Computed values

GGA-PBEsol run on α-vanadia, (100)-plane biaxial strain: +0.5% finished: mean atomic volume = 12.7 A^3/atom [experimental value: unstrained V2O5 (Pmmn): volume = 12.65 Å³/atom (diffraction)]
PET-OMat-S (machine-learned potential) run on tantalum titanium chromium oxide (Ta2TiCrO8) (Imm2) finished: mean atomic volume = 11.4 A^3/atom
EAM (force field) run on Co-Ni-Cu compound CoNi2Cu3 (Pmmm) finished: mean atomic volume = 11.4 A^3/atom
GGA-PBEsol run on SnSiO4 (Imm2) finished: mean atomic volume = 21.0 A^3/atom
PET-OMAD-S (machine-learned potential) run on Si2GeO6 (C222), (001)-plane biaxial strain: -0.8% finished: mean atomic volume = 14.6 A^3/atom
PET-OMat-S (machine-learned potential) run on lanthanum aluminum oxide (I4/mcm) finished: mean atomic volume = 11.1 A^3/atom [experimental value: LaAlO3 (Pm-3m): volume = 11.08 Å³/atom (diffraction)]
MACE-MPA-0 (machine-learned potential) run on copper tin oxide (CuSn3O4) (P4/mmm) finished: mean atomic volume = 18.4 A^3/atom
MACE-MPA-0 (machine-learned potential) run on magnesium tantalum sulfide (Mg4Ta2S9) (P-3c1) finished: mean atomic volume = 20.4 A^3/atom
DFT-LDA run on LaNiSi (I41md), -2% biaxial strain in the (001) plane finished: mean atomic volume = 18.8 A^3/atom
r2SCAN+D3(BJ) run on ordered Mg0.5Cd0.25Zn0.25Se (Pm), -1% uniaxial deformation along [100] finished: mean atomic volume = 25.5 A^3/atom
GFN1-xTB (tight binding) run on ordered W0.5Mo0.5S2 (Pm), (001)-plane biaxial strain: +2.25% finished: mean atomic volume = 17.8 A^3/atom
MACE-MPA-0 (machine-learned potential) run on copper thallium telluride (Cu2TlTe2) (I4/mmm) finished: mean atomic volume = 25.6 A^3/atom
r²SCAN run on MnFePt6 (P4/mmm), +1.5% uniaxial strain along [110] finished: mean atomic volume = 14.9 A^3/atom
PET-OMAD-S (machine-learned potential) run on Sn2SiGeO8 (Pmmm), -1% biaxial strain in the (001) plane finished: mean atomic volume = 10.3 A^3/atom
PBE+D3(BJ) run on B1 indium(III) phosphide finished: mean atomic volume = 20.4 A^3/atom [experimental value: InP (F-43m): volume = 25.41 Å³/atom (diffraction)]
rev-vdW-DF2 run on SnGe2Sb2S6 (R3m) finished: mean atomic volume = 23.3 A^3/atom
r²SCAN run on La2NiSiS6 (P4/mmm), at 10 GPa finished: mean atomic volume = 17.6 A^3/atom
GGA-PBEsol run on gold antimonide (Au3Sb) (Pmm2) finished: mean atomic volume = 19.1 A^3/atom
GGA-PBEsol run on potassium thallium oxide (KTlO2) (Fd-3m) finished: mean atomic volume = 27.5 A^3/atom
SevenNet-l3i5 (machine-learned potential) run on ordered Zr0.5Ti0.5O2 (Cmmm) finished: mean atomic volume = 12.0 A^3/atom
GGA-PBEsol run on K2Hg3Ge2S8 (C2) finished: mean atomic volume = 25.8 A^3/atom [experimental value: volume = 25.76 Å³/atom (293 K, diffraction)]
GGA-PBE run on Te3MoO12 (R-3), (0001)-plane biaxial strain: -0.5% finished: mean atomic volume = 12.7 A^3/atom
GGA-PBEsol run on lanthanum yttrium platinum silicide (LaYPt4Si4) (P4mm) finished: mean atomic volume = 17.4 A^3/atom
GGA-PBE run on rock salt titanium monocarbide (Fm-3m), -1% uniaxial deformation along [001] finished: mean atomic volume = 10.1 A^3/atom [experimental value: unstrained TiC (Fm-3m): volume = 10.13 Å³/atom (diffraction)]
GGA-PBEsol run on ordered In0.5Ga0.5AlO3 (Cm), -2% uniaxial deformation along [100] finished: mean atomic volume = 10.7 A^3/atom
PET-MAD-S 1.6 (machine-learned potential) run on TiWCr2C2 (P4mm), -1.5% uniaxial strain along [110] finished: mean atomic volume = 10.7 A^3/atom
GGA-PBEsol run on ordered HfGe0.5Si0.5O4 (I-4), (110)-plane biaxial strain: +2.4% finished: mean atomic volume = 10.2 A^3/atom
rev-vdW-DF2 run on PbGe2C (P3m1) finished: mean atomic volume = 20.1 A^3/atom
PET-OMAD-S (machine-learned potential) run on β′-AgZn (Pm-3m), +1% biaxial strain in the (001) plane finished: mean atomic volume = 15.1 A^3/atom [experimental value: unstrained AgZn (Pm-3m): volume = 15.72 Å³/atom (diffraction)]
MACE-MPA-0 (machine-learned potential) run on LiBaP (P-62m) finished: mean atomic volume = 25.6 A^3/atom
r²SCAN run on delta-AuSn (P63/mmc) finished: mean atomic volume = 23.0 A^3/atom [experimental value: volume = 22.35 Å³/atom (diffraction)]
PW91 run on NbMnCoAl (F-43m) finished: mean atomic volume = 13.1 A^3/atom